Computed values

With PET-OMat-S (machine-learned potential), we obtain for WTeO₆ (#10) an energy difference ΔE with respect to the Cmmm ordered configuration of 6.748 meV atom⁻¹.

Calculations on C9H7N3OS (P-1) with HSE06+D3 yield a volume per atom of 11 Å3/atom. As measured, it has a volume of 10.97 Å³/atom (298 K, diffraction).

Calculations on C14H24N2NiO15P4 (C2/c) (-2% biaxial strain in the (001) plane) with rVV10 yield a max. atomic spin moment ms of 1.593 μ_B.

With hybrid DFT (HSE06), we obtain for PbGe3Se6 (Pm) a calculated VBM–CBM gap of 0.0 eV.

With r2SCAN+D3(BJ), we obtain for SnPt₂S₂Se₄ (#156) an E_form of -0.5 eV per atom.

Calculations on BaAu₃Ga (#107) with DFT-PBEsol yield a density of 11.68 g/cm3, a mean NN distance of 2.716 Å, a unit-cell parameter a of 4.740 Å, a cell parameter along the c axis of 10.10 Å and a mean distance between the barium site and the 16 closest atoms of 3.519 Å.

With hybrid DFT (HSE06), we obtain for Hf₃ZrO₂ (#12) an E_form of -1.8 eV per atom.

Calculations on V3Cr4 (R-3) (at 7.5 GPa) with DFT (r2SCAN) yield a N(E) within ~0.4 eV of EF of 0.824 states/eV per atom.

With DFT (r2SCAN), we obtain for Cr₂Fe₅Pd₃ (#10) (strained +2.25% in shear between [001] and [010]) (remark: doubtful: the cells may be in different spin or electronic states, so their differences needn't come from the stated change) a mean NN distance of 2.579 Å, a distance from chromium to the closest atom in its first coordination shell of 2.510 Å and a maximum first-shell bond length around chromium of 2.735 Å.

Calculations on Zr₂TiBi (#63) (ε_[001] = -0.75%, uniaxial) with DFT-PBEsol yield a calculated VBM–CBM gap of 0.0 eV.

Calculations on Hf₆AlGa (#187) with DFT-PBEsol yield a volume per atom of 20 Å3/atom.

With r2SCAN+D3(BJ), we obtain for TiP₄ (#65) an E_form of -0.4 eV per atom.

Calculations on Co₂In₂SnSb (#160) with MACE-MPA-0 (machine-learned potential) yield a Voigt–Reuss–Hill shear modulus of 41.32 GPa, a polycrystalline Young's modulus (Hill) of 106.7 GPa, a C11 of 142.8 GPa, a C12 of 58.24 GPa, a C13 of 57.09 GPa and a C33 of 134.2 GPa.

With SCAN, we obtain for ZrNiGe (#129) (under an applied pressure of 15 GPa) a N(E) within ~0.2 eV of EF of 0.469 states/eV per atom.

With r2SCAN+rVV10, we obtain for Pb₂TeSe₆ (#12) a N(E) within ~0.2 eV of EF of 0.177 states/eV per atom.

With DFT (r2SCAN), we obtain for Mg₃Hg₂Se₅ (#119) an E_form of -1.0 eV per atom.